Calculated properties

In experiments on MgSiO3 (Pbca), the volume is 10.41 Å³/atom (diffraction). rVV10 gives MgSiO3 [P21/m] a volume per atom of 11 Å³/atom.
HSE06 gives AlAsGa₃P₃ [R3m] a calculated minimum vertical band gap of 2.353 eV.
r²SCAN gives SiTi₃ [Pm3̄n] (in the V₃Si lattice) a near-Fermi-level density of states (DOS, window half-width ≈ 0.2 eV) of 1.107 states/eV per atom.
HSE06 predicts that BaMgO₂ [P3₁21] has a calculated minimum vertical band gap of 4.879 eV.
r²SCAN predicts that Al₃Ga₄NSb₆ [R3m] has a D_calc of 4.963 g/cm³, an average nearest-neighbour interatomic distance of 2.505 Å, a lattice parameter a of 4.211 Å, a cell parameter along the c axis of 72.21 Å and a mean Sb-site bond distance (CN = 4) of 2.626 Å.
optB88-vdW predicts that Au₃V [Pm3̄m] has a near-Fermi-level density of states (DOS, window half-width ≈ 0.2 eV) of 0.902 states/eV per atom, an average electron speed at the Fermi level of 3.022 10⁵ m/s, a spin polarization around the Fermi energy of 44.84 %, an arithmetic mean of the Voigt and Reuss shear moduli of 20.88 GPa, a VRH Young's modulus of 59.59 GPa and a C11 of 149.1 GPa.
HISS gives BGa₄P₅ [I4̄] a calculated minimum vertical band gap of 3.026 eV and a harmonic average of the effective mass of holes over crystal directions of 0.257 m0.
r²SCAN gives K3AuS2 [R-3c] a mean electronic dielectric constant ε_∞ of 3.323, a long-wavelength refractive index n_∞ averaged over polarisation directions of 1.823 and a birefringence (n_e − n_o) of 0.316.
PBEsol predicts that BIn₃N₃P [P3m1] ((112̄0)-plane biaxial strain: +1%) has a ΔE vs. the undeformed cell of 2.464 meV per atom and an avg. in-plane stress (+ = tension) of 2.723 GPa.
SevenNet-0+D3(BJ) (machine-learned potential) predicts that HfS₃Se₅Sn₃ [P3m1] ([112̄0] axis strained uniaxially by +1.5%) (remark: without LO-TO splitting) has a highest-frequency Γ mode without LO–TO splitting of 290 1/cm.
r2SCAN+D3(BJ) gives AcBrGeMg [R3̄m] a volume per atom of 31 Å³/atom.
r²SCAN predicts that Pb₅Se₃SnTe₃ [P3m1] has a formation energy from the elements of -0.5 eV per atom.